Calculated properties

Crystal & Symmetry & System & Method & Result & measured \\
\hline
TaNbN2 & P4/mmm & - & GGA-PBEsol & density of states within about 0.2 eV of the Fermi level 0.462 states/eV per atom; Drude plasma energy (mean over directions) 10.25 eV; Drude plasma energy (in the basal plane) 10.43 eV; Drude plasma energy (along c) 9.865 eV; resistivity times mean free path, ρλ (mean over directions) 4.774 10⁻¹⁶ Ω m²; resistivity times mean free path, ρλ (in the basal plane) 4.633 10⁻¹⁶ Ω m² & - \\
Be1 Se1 Te1 Zn1 & P3m1 & biaxial ε_∥ = -1.5%, (0001) plane & HSE06+D3(BJ) & calculated smallest direct gap 2.474 eV & - \\
Cu3Au-type Pt3Sn & - & - & GGA-PBEsol & volume 16 Å³/atom & volume = 16.00 Å³/atom (diffraction) \\
Au1 Ga1 & P4/nmm & - & GGA-PBEsol & density of states within about 0.2 eV of the Fermi level 0.296 states/eV per atom; Drude plasma energy (mean over directions) 6.662 eV; Drude plasma energy (in the basal plane) 6.667 eV; Drude plasma energy (along c) 6.653 eV; resistivity times mean free path, ρλ (mean over directions) 11.78 10⁻¹⁶ Ω m²; resistivity times mean free path, ρλ (in the basal plane) 11.71 10⁻¹⁶ Ω m² & - \\
β-tin & - & (001) in-plane biaxial strain of +4.5%, no out-of-plane cell relaxation & GFN1-xTB (tight binding) & energy relative to the unstrained cell 66.70 meV/atom; mean in-plane stress, positive in tension 9.655 GPa & - \\
Cd1 Mg1 Se2 & P3m1 & - & HSE06@PBE & calculated smallest direct gap 2.136 eV & - \\
C2 Hf1 Si1 & P3m1 & - & GGA-PBEsol & mean electron mass 0.34 m_e & - \\
Al1 Cu2 Ni1 & F-43m & - & EAM (force field) & shear modulus (Hill average) 28.17 GPa; Young's modulus (Hill average) 77.86 GPa; elastic constant C11 115.9 GPa; elastic constant C12 106.7 GPa; elastic constant C44 73.26 GPa; Poisson's ratio (Hill average) 0.382 & - \\
C2 Si1 Ti1 & P-4m2 & - & PET-MAD-S 1.6 (machine-learned potential) & shear modulus (Hill average) 81.91 GPa; Young's modulus (Hill average) 214.8 GPa; elastic constant C11 359.5 GPa; elastic constant C12 71.16 GPa; elastic constant C13 142.1 GPa; elastic constant C33 276.3 GPa & - \\
rutile magnesium fluoride & - & ε_[001] = -1%, uniaxial & GGA-PBE & mean electron mass 0.53 m_e & - \\
sodium iodide (NaI) & Fm-3m & - & GGA-PBEsol & longitudinal speed of sound in a polycrystal 2.779 km/s; transverse speed of sound in a polycrystal 1.553 km/s; elastic Debye temperature 160.6 K & longitudinal speed of sound = 2.731 km/s (NaCl structure, polycrystal, derived from elastic constants and density, VRH average), transverse speed of sound = 1.518 km/s (NaCl structure, polycrystal, derived from elastic constants and density, VRH average), Debye temperature = 164 K (calorimetric, near 0 K, from T^3 law) \\
CuAu-ordered GaAlN2 & - & biaxial ε_∥ = -1%, (001) plane & HSE06@PBE & calculated smallest direct gap 4.221 eV & - \\